LiBSiSe4 (I-4) / DFT (PBEsol) / calculated density 4.014 g/cm^3 / average distance from each atom to its closest neighbor 2.167 Å / a-axis length 5.776 Å / c lattice constant 8.969 Å / avg. NN distance at the Se site (2 neighbors) 2.183 Å
LuScFe4O8 (C2/m, #12) / r2SCAN meta-GGA (remark: not the ground state) / net magnetization 1.3 μB per atom
SnGeGaSb3Te8 (Pm, #6) / PET-OMat-S (machine-learned potential) / formation energy -0.1 eV atom⁻¹
tetragonal hafnium oxide / HSE06@PBE / calculated energy gap 6.5 eV [experiment: HfO2 (phase not stated): band gap = 6.0 eV]
LiBiHf2O6 (Fm-3m) / MACE-MPA-0 (machine-learned potential) / bulk modulus B_0 172 GPa
HfTa2Mo2C5 (C2/m, #12), +4.5% [100]/[010] shear strain / WC / D(E) averaged from about 0.2 eV below to about 0.2 eV above E_F 0.308 states/eV per atom
NaCu3O2 (R-3m, #166) / MACE-MPA-0 (machine-learned potential) (remark: without LO-TO splitting) / highest phonon wavenumber at q = 0 (without LO–TO splitting) 629 cm^-1
K6ZnTe4 (P6_3mc, #186) / DFT (PBE) / conduction-band effective mass 0.27 m₀
Li3PS4 (lithium thiophosphate) (I-42m, #121), uniaxially strained by +2% along [110] / DFT (PBEsol) / a-axis length 5.602 Å / c lattice constant 9.801 Å / calculated density 1.944 g/cm^3 / average distance from each atom to its closest neighbor 2.196 Å / shortest bond length from P to its first coordination sphere 2.054 Å / maximum first-shell P–neighbour separation r_max 2.056 Å
Ba2CaIrO6 (Fm-3m, #225), uniaxially strained by +2.4% along [001] / DFT (PBE) (remark: not the ground state) / calculated density 6.549 g/cm^3 / average distance from each atom to its closest neighbor 2.188 Å / shortest bond length from Ca to its first coordination sphere 2.261 Å / maximum first-shell Ca–neighbour separation r_max 2.353 Å / mean ε_trans -0.497 %
HfZr3S8 (P-42m, #111) / r2SCAN+rVV10 (remark: doubtful) / orientationally averaged effective hole mass (harmonic average) 1.546 m₀
Hg3Cd3SeTe5 (P3m1, #156), lattice fixed to that of Hg3Zn3SeTe5 / r2SCAN meta-GGA / average distance from each atom to its closest neighbor 2.708 Å / avg. NN distance at the Cd site (4 neighbors) 2.712 Å
Au4C3 (R-3m, #166) / DFT-LDA / D(E) averaged from about 0.2 eV below to about 0.2 eV above E_F 0.421 states/eV per atom
Cd4Se3Te (P3m1, #156), (0001) in-plane biaxial strain of -2.4% / HSE06 hybrid DFT / calculated energy gap 0.8 eV
Na2ZnPbO4 (C222_1, #20) / MACE-MPA-0+D3(BJ) (machine-learned potential) / formation energy -1.4 eV atom⁻¹
trirutile cobalt tantalate, uniaxially strained by +1.5% along [100] / DFT (PBEsol) / calculated energy gap 0.2 eV [experiment: unstrained CoTa2O6 (trirutile, P42/mnm): band gap = 3.22 eV (powder, UV-Vis diffuse reflectance)]
YScAlN3 (Amm2, #38) / mBJ / conduction-band effective mass 0.44 m₀
Y2CdSe4 (P3m1, #156) / SevenNet-0 (machine-learned potential) (remark: without LO-TO splitting) / highest phonon wavenumber at q = 0 (without LO–TO splitting) 271 cm^-1
PbSi5C5Sn (P3m1, #156) / rev-vdW-DF2 / a-axis length 3.123 Å / c lattice constant 19.48 Å / calculated density 5.315 g/cm^3 / average distance from each atom to its closest neighbor 2.008 Å / shortest bond length from Pb to its first coordination sphere 2.805 Å / maximum first-shell Pb–neighbour separation r_max 3.123 Å
InAl3As4 (P-43m, #215), uniaxially strained by +2.25% along [001] / GW (G0W0@PBE) / calculated smallest direct gap 1.750 eV
Sb (antimony) (Pm-3m, #221), P = 1.5 GPa / PET-OMAD-S (machine-learned potential) / volume per atom 28 Å³ per atom [experiment: Sb (Pm-3m) at ambient pressure: volume = 31.55 Å³/atom (diffraction)]
CoRuTa4 (P4/mmm, #123) / AM05 (remark: doubtful: it includes the strain energy of another functional's geometry) / formation energy 0.3 eV atom⁻¹
Pd (palladium) (Fm-3m, #225) / DFT (PBE) / bulk modulus B_0 168 GPa [experiment: bulk modulus = 190 GPa (powder, X-ray diffraction in a diamond anvil cell to 80 GPa)]
ZrS2O6 (Pa-3) / MACE-MPA-0 (machine-learned potential) / bulk modulus B_0 63 GPa
ZrTiN2 (P4/mmm, #123) / DFT (PBE) / D(E) averaged from about 0.2 eV below to about 0.2 eV above E_F 0.433 states/eV per atom / average band velocity magnitude at E_F 7.034 10⁵ m/s
4H-copper / r2SCAN meta-GGA / DOS at the Fermi level 0.291 states/eV per atom / average band velocity magnitude at E_F 10.23 10⁵ m/s
CuNi2O4 (Fd-3m, #227) / DFT (PBEsol) / net magnetization 0.1 μB per atom
Si (silicon), two-dimensional structure / DFT-LDA / average two-dimensional elastic modulus E_2D 70.14 N/m
hedenbergite (CaFeSi2O6), alternating spin-up and spin-down (001) planes / DFT (PBEsol) / volume per atom 11 Å³ per atom [experiment: CaFeSi2O6 (C2/c): volume = 11.27 Å³/atom (297 K, diffraction)]
BaCaF4 (R-3m, #166), (11-20) in-plane biaxial strain of +0.75% / HSE06@PBE / calculated energy gap 8.6 eV
NaCl-type potassium bromide, P = 1 GPa / GW (G0W0@LDA) / calculated energy gap 7.1 eV [experiment: KBr (Fm-3m) at ambient pressure: band gap = 7.5 eV]
Cr2PCl (P-4m2, #115) / BLYP / lowest zone-center optical phonon frequency (negative if imaginary) 65.17 cm^-1